t-ZrO2, -3.6% (110) biaxial strain by DFT (PBE) (remark: without LO-TO splitting) → ω_max(Γ) 673 1/cm; vs experiment: unstrained ZrO2 (tetragonal, P42/nmc): highest zone-centre phonon 648 cm⁻¹ (powder, Raman spectroscopy)
InN by rev-vdW-DF2 → average volume per atom 16.2 Å³ per atom; vs experiment: volume 15.39 Å³/atom (diffraction)
LuAlO3 (Imma), +4.5% shear strain between [100] and [010] by PET-OMat-S (machine-learned potential) → energy relative to the unstrained structure 6.569 meV atom⁻¹, τ 4.618 GPa
Mg2ZnO3 (P-3m1), +2.4% (0001) biaxial strain by DFT-LDA → calculated E_gap 2.77 eV
Pt3TeSSe4 (Cm) by r2SCAN meta-GGA → density of states N(E) averaged over approximately EF ± 0.2 eV 0.217 states/eV per atom
Lu (P63/mmc), -2.25% uniaxial strain along [0001] by PET-OMAD-S (machine-learned potential) → average volume per atom 26.7 Å³ per atom; vs experiment: unstrained Lu (P63/mmc): volume 29.50 Å³/atom (diffraction)
Sb2Se3 (C2/m) by LDA (VWN) (remark: doubtful: the gap is so narrow that the bands may be crossed or inverted) → calculated E_gap 0.06 eV; vs experiment: Sb2Se3 (orthorhombic, Pnma): band gap 1.2 eV (0 K, approximate)
ordered W0.5Mo0.5S1.5Se0.5 (P3m1), -1% (0001) biaxial strain by GFN1-xTB (tight binding) → effective mass of electrons 0.93 m0
4H-ZnSe, +3.6% (0001) biaxial strain by Stillinger-Weber (force field) → energy relative to the unstrained structure 22.34 meV atom⁻¹, average in-plane normal stress (+ tensile, − compressive) 4.454 GPa
Sr2RuSnO6 (I4/m), uniaxial strain ε = -0.75% along [110] by DFT (PBE) (remark: not the ground state) → length of lattice vector c 8.214 Å, D_calc 6.201 g/cc, mean distance to the closest neighbouring atom 2.130 Å, minimum first-shell coordination distance d_min of Ru 1.991 Å, distance from Ru to its farthest first-shell neighbor 2.038 Å, average lateral strain 0.186 %
A15 Nb3Ge (Pm-3n) by DFT (PBEsol) (remark: doubtful: the average over energy may be far from the value at the Fermi level itself, and can even change the other way) → density of states N(E) averaged over approximately EF ± 0.2 eV 1.423 states/eV per atom
B2 FeRh (Pm-3m), -1.5% (001) biaxial strain by PET-OMat-S (machine-learned potential) (remark: without LO-TO splitting) → ω_max(Γ) 202 1/cm
TaNbC (P3m1), uniaxial strain ε = +2% along [1-100] by DFT (PBEsol) → cell length a 3.143 Å, length of lattice vector c 4.915 Å, D_calc 11.44 g/cc, mean distance to the closest neighbouring atom 2.177 Å, minimum first-shell coordination distance d_min of C 2.175 Å, distance from C to its farthest first-shell neighbor 2.204 Å
wurtzite SiGe (P63mc), +1.2% biaxial strain in the (11-20) plane by PBE0 → calculated E_gap 1.56 eV; vs experiment: Si0.5Ge0.5 (alloy, amorphous): optical gap 1.43 eV (film, hydrogenated a-Si,Ge:H, about 50 at.% Ge, magnetron sputtered, Tauc plot)
ScB2N3 (Cmcm) by rev-vdW-DF2 → average volume per atom 9.2 Å³ per atom
WN (P63mc) by DFT (PBE) → average volume per atom 11.9 Å³ per atom; vs experiment: WN (P-6m2): volume 10.23 Å³/atom (diffraction)
hexagonal MoP by DFT (PBE) → wavenumber of the lowest-lying optical phonon at the Brillouin zone centre (negative if imaginary) 392.8 1/cm
ZrRuN2 (P4/mmm) by MACE-MPA-0 (machine-learned potential) → average volume per atom 11.1 Å³ per atom
cubic perovskite BaZrO3 by DFT (PBEsol) (remark: doubtful: two programs disagree under PBEsol) → elastic stiffness constant C11 325.8 GPa, Poisson's ratio νH in the Hill approximation 0.250, longitudinal sound speed in the polycrystalline material 6.849 km s⁻¹; vs experiment: Poisson's ratio 0.31
AlVTe4 (P-6m2) by PBE+D3(BJ) → average volume per atom 25.0 Å³ per atom
GaTiTaO6 (P42nm) by LAK → calculated E_gap 2.46 eV
InSc2BN4 (Cm), +1.5% biaxial strain in the (010) plane by GW (G0W0 from PBE) → calculated direct band gap 1.331 eV
α-quartz SiO2 (P3221), +3% [1-100] uniaxial strain, lateral dimensions fixed by DFT (PBEsol) → static dielectric constant 4.6; vs experiment: unstrained SiO2 (quartz, P3121): static permittivity 4.6 (298 K, at 1 MHz)
zinc-blende InP (F-43m), -1.5% biaxial strain in the (001) plane by GFN1-xTB (tight binding) (remark: without LO-TO splitting) → ω_max(Γ) 341 1/cm; vs experiment: InP (F-43m): highest zone-centre phonon 304 cm⁻¹ (at room temperature, by Raman scattering, on a single crystal)